Computed values

Crystal & Space group & Case & observed & Functional & Remark & Result \\
\hline
LiNiNbO4 & P4122, #91 & - & - & HSE06 & - & volume 11.0 Å³/atom \\
scheelite-type HfGeO4 & - & - & - & r²SCAN, without spin-orbit coupling, averaged at 300 K, over all directions & - & mean hole mass 3.31 mₑ \\
ZnMnCl4 & Cmcm & - & - & r²SCAN+U+rVV10 & - & formation energy -1.47 eV/atom \\
Li2Ag5Cd & Pbam & - & - & r²SCAN & - & volume 16.9 Å³/atom \\
Ca2PtN2 & Immm, #71 & - & - & r²SCAN & - & volume 15.0 Å³/atom \\
MnSi2Te4 & R-3m, #166 & - & - & r²SCAN+rVV10 & - & density 5.76 g/cm³; energy above competing phases 121 meV/atom; cohesive energy 3.41 eV/atom; states at Fermi level 0.28 per eV per atom \\
Zr2RhGe2 & C2/m & (31-3) surface & - & r²SCAN & - & surface energy 1.65 J/m2 \\
MnNi5(131) & Cmmm, #65 & - & - & r²SCAN & - & adsorption energy of whole H2O in r2SCAN -0.56 eV \\
Sr2TaO3N & Immm & - & - & r²SCAN+rVV10 & - & magnetic moment 0.00 μB/atom \\
alpha-TiAu & - & - & - & derived from r²SCAN, and from the RPA on the lowest face (on RPBE's orbitals, with r²SCAN's relaxation) & - & ratio of shear modulus times atomic spacing to surface energy by the RPA 9.3 \\
Y8MoSi7O28 & Cm, #8 & - & - & r²SCAN0 & the magnetic order is undecided & magnetic moment 0.05 μB/atom \\
Ag2PbHgSe3S & Cm, #8 & - & - & r²SCAN+rVV10 & - & density 6.74 g/cm³; energy above competing phases 117 meV/atom; cohesive energy 2.84 eV/atom; states at Fermi level 0.08 per eV per atom \\
cubic antiperovskite Sr3BiN & - & - & optical gap 0.89 eV (at an unstated temperature, by diffuse reflectance, on a powder) & QSGW & - & theoretical band gap 1.60 eV \\
FeB-type TiSi(001) & Pnma, #62 & - & - & PBEsol & - & work function 4.03 eV \\
SrCaP2(10-10) & P-62m, #189 & - & - & r²SCAN & - & surface energy 1.01 J/m2 \\
Sr3EuRhO6 & R-3c, #167 & - & - & r²SCAN & - & volume 14.4 Å³/atom \\
titanite (CaTiSiO5) & C2/c, #15 & - & - & HSE06 & - & theoretical band gap 4.69 eV \\
Fe5Ni6Si & C2/m, #12 & - & - & r²SCAN & 64% if the elements aren't told apart & share of the equilibrium shape on its main form of face 30 % \\
Ce2Ni3Ga5 & Ibam, #72 & - & - & r²SCAN & - & formation energy -0.61 eV/atom \\
monoclinic ZnMoO4 & - & V_{O}× center & - & r²SCAN+U+rVV10 & - & energy of a vacancy of the most electronegative element 4.04 eV; change of the net moment by a vacancy 2 μB \\
HfTiRh2 & P4/mmm, #123 & - & - & r²SCAN & - & magnetic moment 0.00 μB/atom \\
CdI2-type GeTe2 & - & V_{Ge}× center & - & r²SCAN+rVV10 & - & change of the net moment by a vacancy 0.00 μB \\
AlSb & F-43m & (110) surface & - & r²SCAN+rVV10 & - & surface energy 0.77 J/m2 \\
TiN(100) & - & - & - & the study of adsorption in HSE06+D4 (starting from r²SCAN's structures) & - & adsorption energy of H by HSE06+D4 0.09 eV \\
MgZr8 & Cmcm, #63 & - & - & PBEsol & - & formation energy 0.03 eV/atom \\
TlGaF6 & R-3 & - & - & r²SCAN+rVV10 & - & bulk modulus 43 GPa \\
Ti3GeO8 & P2/m, #10 & - & - & PBE0 & - & magnetic moment 0.00 μB/atom \\
Sc3MgAl & Cmcm, #63 & - & - & r²SCAN+rVV10 & - & bulk modulus 64 GPa \\
YCuTe2(01-12) & P3m1, #156 & - & - & r²SCAN+rVV10 & - & surface energy 0.49 J/m2 \\
Ca2InN(0001) & P63/mmc, #194 & - & - & r²SCAN & - & surface energy 0.70 J/m2 \\
SrMgAg5 & I-4m2 & - & - & r²SCAN & - & volume 20.7 Å³/atom \\
TaNb2C2(0001) & R-3m, #166 & sites: 2 & - & RPA, on RPBE's structures & - & adsorption energy of CO in the RPA -2.28 eV \\